When the (011) surface plane of Y₂HfS₅ in Pnma, No. 62 is calculated with r2SCAN+rVV10, the semilocal ionisation energy is 4.86 eV and the semilocal electron affinity is 3.35 eV.
When the (100) surface plane of KNdCdTe₃ in Cmcm, No. 63 (against: water) is calculated with r2SCAN+rVV10 (remark: a learned potential puts a cut that couldn't be used 0.06 J/m² lower; 4f levels left out), the semilocal ionisation energy is 4.71 eV and the semilocal electron affinity is 3.18 eV.
We ran r²SCAN on the (112) surface plane of Zn₂SiS₄ in I4̄2m, No. 121 (remark: from the mean of two faces 0.8 eV apart) and found that its semilocal ionisation energy is 7.54 eV and its semilocal electron affinity is 4.11 eV.
We ran r2SCAN+rVV10 on the (110) surface of MgTe in F-43m and found that its semilocal ionisation energy is 6.12 eV and its semilocal electron affinity is 3.02 eV.
We ran r2SCAN+rVV10 on the (01-12) surface of ZnSiF6 in R-3 (against: GaN) and found that its semilocal ionisation energy is 10.52 eV and its semilocal electron affinity is 3.70 eV.
As measured, the (110) surface of CdTe (F-43m) has an ionisation energy of 5.8 eV ((110) face). As measured, CdTe (F-43m) has an electron affinity of 4.28 eV (p-type). When the (110) surface plane of CdTe is calculated with r2SCAN+rVV10, the semilocal ionisation energy is 5.51 eV and the semilocal electron affinity is 4.35 eV.
When the (110) surface plane of distorted infinite-layer CaFeO₂ (atoms: as cut, against: InP) is calculated with r²SCAN, the semilocal ionisation energy is 5.42 eV and the semilocal electron affinity is 4.35 eV.
Experiment gives BaTiO3 (P4mm) an electron affinity of 3.82 eV. When the (100) surface plane of cubic perovskite BaTiO₃ (against: water) is calculated with r2SCAN+rVV10 (remark: from the mean of two faces 4.0 eV apart; the crystal distorts in a learned potential), the semilocal ionisation energy is 5.04 eV and the semilocal electron affinity is 2.85 eV.
When the (001) surface of Pb2BrClF2 in P4/nmm is calculated with r2SCAN+rVV10, the semilocal ionisation energy is 7.38 eV and the semilocal electron affinity is 4.20 eV.
When the (001) surface plane of Sn₄(CO₃)Cl₆·H₂O in P2₁/m, No. 11 is calculated with r2SCAN+rVV10, the semilocal ionisation energy is 6.46 eV and the semilocal electron affinity is 3.25 eV.
We ran r2SCAN+rVV10 on the (110) surface of BeGeAs2 in I-42d (atoms: as cut) and found that its semilocal ionisation energy is 5.15 eV and its semilocal electron affinity is 4.27 eV.
When the (010) surface plane of Ag₂CdSiS₄ in Pc, No. 7 (atoms: as cut) is calculated with r2SCAN+rVV10, the semilocal ionisation energy is 5.32 eV and the semilocal electron affinity is 3.46 eV.
When the (100) surface of Ba2CdAs2 in Cmc21 (atoms: as cut) is calculated with r2SCAN+rVV10, the semilocal ionisation energy is 3.70 eV and the semilocal electron affinity is 2.83 eV.
When the (101̄) surface plane of Sc₂GeO₅ in C2/c, No. 15 is calculated with r2SCAN+rVV10, the semilocal ionisation energy is 7.97 eV and the semilocal electron affinity is 2.95 eV.
We ran r2SCAN+rVV10 on the (010) surface plane of Sr₂Ta₂O₇ in Cmcm, No. 63 (atoms: as cut) and found that its semilocal ionisation energy is 4.36 eV and its semilocal electron affinity is 0.92 eV.
When the (110) surface plane of BaSrTi₂O₆ in I4mm, No. 107 is calculated with r²SCAN (remark: from the mean of two faces 3.3 eV apart), the semilocal ionisation energy is 4.96 eV and the semilocal electron affinity is 2.70 eV.
When the (110) surface plane of Sc₃Si₆N₁₁ in P4bm, No. 100 (atoms: as cut) is calculated with r2SCAN+rVV10, the semilocal ionisation energy is 4.48 eV and the semilocal electron affinity is 1.75 eV.
When the (010) surface plane of CdGa₄Sb₄Se in Imm2, No. 44 is calculated with r2SCAN+rVV10, the semilocal ionisation energy is 4.63 eV and the semilocal electron affinity is 3.99 eV.
When the (100) surface plane of CsTbZnSe₃ in Cmcm, No. 63 is calculated with r2SCAN+rVV10 (remark: 4f levels left out), the semilocal ionisation energy is 4.83 eV and the semilocal electron affinity is 2.33 eV.
When the (010) surface plane of CsCuTe₃ in C2/c, No. 15 is calculated with r²SCAN, the semilocal ionisation energy is 3.67 eV and the semilocal electron affinity is 3.14 eV.
We ran r2SCAN+rVV10 on the (112̄) surface plane of SbO(PO₄) in C2/c, No. 15 and found that its semilocal ionisation energy is 8.36 eV and its semilocal electron affinity is 4.62 eV.
We ran r²SCAN on the (001) surface plane of Sr₂P₂O₇ in P1̄, No. 2 (against: GaN) (remark: from the mean of two faces 0.4 eV apart) and found that its semilocal ionisation energy is 6.24 eV and its semilocal electron affinity is 0.32 eV.
We ran r2SCAN+rVV10 on the (100) surface of Na2Pd3O4 in Immm and found that its semilocal ionisation energy is 3.13 eV and its semilocal electron affinity is 2.52 eV.
We ran r2SCAN+rVV10 on the (010) surface plane of Ba₄In₆O₁₃ in Iba2, No. 45 (against: water) and found that its semilocal ionisation energy is 5.34 eV and its semilocal electron affinity is 4.52 eV.